We ran WC on the (110) surface plane of AuMg2Rh in P4/mmm (d_slab = 11.4 Å) and found that its theoretical bandgap energy is 0.0 eV.

We ran DFT (PBEsol) on the (001) surface of NpSb in Fm-3m (12.2 Å film) and found that its theoretical bandgap energy is 0.0 eV.

When the (11-20) surface plane of BaGaPd2 in R-3m (d_slab = 4.4 Å) is calculated with r2SCAN+SOC, the theoretical bandgap energy is 0.0 eV.

We ran DFT (PBEsol) on AlB2-type B2Tb and found that its theoretical bandgap energy is 0.0 eV.

When Ge2BiSbSe5 in Cm is calculated with TASK, the theoretical bandgap energy is 0.6 eV.

When the (110) surface plane of CoIrSiTi in F-43m (d_slab = 6.3 Å) is calculated with HSE06 hybrid DFT (remark: not the ground state), the theoretical bandgap energy is 0.0 eV.

When the (110) surface plane of GePb4Se5 in I4 (d_slab = 13.4 Å) is calculated with SOGGA, the theoretical bandgap energy is 0.9 eV. Experimentally, bulk GePb4Se5 (alloy, Fm-3m) has a band gap of 0.35 eV (300 K).

We ran HISS+SOC on Al4As2GaP3 in Cm and found that its theoretical bandgap energy is 2.2 eV.

When the (110) surface plane of LiPbRhZr in F-43m (d_slab = 11.5 Å) is calculated with HISS+SOC, the theoretical bandgap energy is 0.2 eV.

When the (11-20) surface of VCo2NiSi5 in P3m1 (7.5 Å film) is calculated with DFT (PBEsol), the theoretical bandgap energy is 0.0 eV.

We ran N12-SX on a nanosheet of H2ILa in P-3m1 (layer number N = 1) and found that its theoretical bandgap energy is 3.1 eV.

We ran r2SCAN meta-GGA on Al3CuIr3 in Cm and found that its theoretical bandgap energy is 0.0 eV.

We ran DFT (PBEsol) on AlGaSe3 in Cc and found that its theoretical bandgap energy is 1.5 eV.

We ran r2SCAN+rVV10 on the (101) surface of Nb2Ni in I4/mcm (11.4 Å film) and found that its theoretical bandgap energy is 0.0 eV.

We ran evGW0@PBEsol on InSe in R-3m and found that its theoretical bandgap energy is 1.1 eV. When InSe (rhombohedral, R3m) is measured, the band gap is 1.32 eV (indirect).

We ran HISS on the (100) surface plane of Au4GaSb2Sn in I4/mmm (d_slab = 11.2 Å) and found that its theoretical bandgap energy is 0.0 eV.

When the (001) surface of Rh2Pt5 in C2/m (18.2 Å film) is calculated with r2SCAN meta-GGA, the theoretical bandgap energy is 0.0 eV.

When the (100) surface of BaPd2Sn2 in P4/nmm (4.7 Å film) is calculated with DFT (PBEsol), the theoretical bandgap energy is 0.0 eV.

When a (001)-oriented film of CoNi2 (thickness ≈ 10 Å) is calculated with HSE03, the theoretical bandgap energy is 0.0 eV.

We ran HSE06 hybrid DFT on a (100)-oriented film of P4SY5 (thickness ≈ 9 Å, indexed as {310} in the underlying cubic cell, La substituted for the outermost Y) and found that its theoretical bandgap energy is 0.0 eV.

We ran HSE06 hybrid DFT on the (110) surface of B19 WIr in Pmma (3.5 Å film) and found that its theoretical bandgap energy is 0.0 eV.

When BiSb5Se9 in P31m is calculated with rev-vdW-DF2 (remark: doubtful: the gap is so narrow that the bands may be crossed or inverted), the theoretical bandgap energy is 0.1 eV.

When the (110) surface plane of Pd5Sc4Zr in P4/mmm (d_slab = 4.6 Å) is calculated with DFT (PBEsol), the theoretical bandgap energy is 0.0 eV.

When the (110) surface plane of AlLuSi in Cmcm (d_slab = 14.7 Å) is calculated with DFT (PBEsol), the theoretical bandgap energy is 0.0 eV.

When GeSiZr in Pm is calculated with mBEEF, the theoretical bandgap energy is 0.0 eV.

When a nanosheet of HfPt4S4Se6 in Cm (2 ML) is calculated with HSE06+D3(BJ), the theoretical bandgap energy is 1.2 eV.

When As7SbSc6Y2 in Imm2 is calculated with HSE06 hybrid DFT, the theoretical bandgap energy is 0.0 eV.

When Sc2Te3 in R-3c is calculated with r2SCAN meta-GGA, the theoretical bandgap energy is 0.7 eV.

When the (110) surface plane of Hf2VZn in P4/mmm (d_slab = 6.9 Å) is calculated with r2SCAN meta-GGA, the theoretical bandgap energy is 0.0 eV.

We ran HSE12+SOC on AuC2Rb in P4/mmm and found that its theoretical bandgap energy is 3.0 eV.

We ran r2SCAN+rVV10 on the (010) surface of ZrTaC2 in Pmmn (9.1 Å film) and found that its theoretical bandgap energy is 0.0 eV.

We ran r2SCAN meta-GGA on the (100) surface of Hf2PdGe2 in P4/mbm (6.5 Å film) and found that its theoretical bandgap energy is 0.0 eV.